Within r2SCANh, triclinic Zn12Ge5SiO24 in No. 1 is found to have a calculated Eg (direct) of 3.83 eV, a calculated energy gap including spin-orbit interaction of 3.83 eV, a volumetric mass density of 4.73 g/cm³ and an energy above the convex hull of competing phases of 5 meV per atom. orthorhombic SnSe in No. 62 was studied in HSE06, where its calculated Eg (direct) equals 1.30 eV and its calculated energy gap including spin-orbit interaction equals 1.01 eV. Experiment gives SnSe (Pnma) a smallest direct gap of 1.2 eV (orthorhombic, 300 K) and a band gap of 0.9 eV (orthorhombic GeS type). Within HSE06, tetragonal gallium tin telluride (Ga2SnTe) in No. 122 is found to have a calculated Eg (direct) of 0.58 eV and a calculated energy gap including spin-orbit interaction of 0.38 eV. orthorhombic samarium scandium oxide (SmScO3) in No. 62 was studied in HSE06 (remark: 4f levels left out), where its calculated Eg (direct) equals 6.23 eV. When SmScO3 (Pnma) is measured, the band gap is 5.55 eV (film, ellipsometry). Within HSE06, orthorhombic bismuth scandium sulfide (BiSc3S6) in No. 62 is found to have a calculated Eg (direct) of 2.29 eV. tetragonal ordered InSb0.75As0.25 in No. 121 was studied in HSE06, where its calculated Eg (direct) equals 0.30 eV. Within HSE06, rhombohedral ordered NaI0.2Cl0.8 in No. 166 is found to have a calculated Eg (direct) of 3.90 eV. Zn2Ga2O5 in R3m was studied in HSE06, where its calculated Eg (direct) equals 3.01 eV, its calculated energy gap including spin-orbit interaction equals 3.00 eV, its volumetric mass density equals 5.91 g/cm³ and its energy above the convex hull of competing phases equals 91 meV per atom. Within HSE06, cubic BaSnO3 in No. 221 is found to have a calculated Eg (direct) of 2.93 eV and a calculated energy gap including spin-orbit interaction of 2.49 eV. In the lab, BaSnO3 (Pm-3m) shows a smallest direct gap of 3.57 eV (cubic perovskite, single crystal, 300 K, STEM-EELS) and a band gap of 3.1 eV (perovskite). NdScO3 in Pnma was studied in HSE06 (remark: 4f levels left out), where its calculated Eg (direct) equals 6.15 eV and its calculated energy gap including spin-orbit interaction equals 6.13 eV. When NdScO3 (Pnma) is measured, the band gap is 5.52 eV (film, ellipsometry). MgBeSn2P4 in I-4 was studied in HSE06, where its calculated Eg (direct) equals 1.94 eV and its calculated energy gap including spin-orbit interaction equals 1.85 eV. Within HSE06, triclinic gadolinium copper oxide (Gd3CuO6) in No. 2 is found to have a calculated Eg (direct) of 2.55 eV, a volumetric mass density of 7.82 g/cm³ and an energy above the convex hull of competing phases of 41 meV per atom.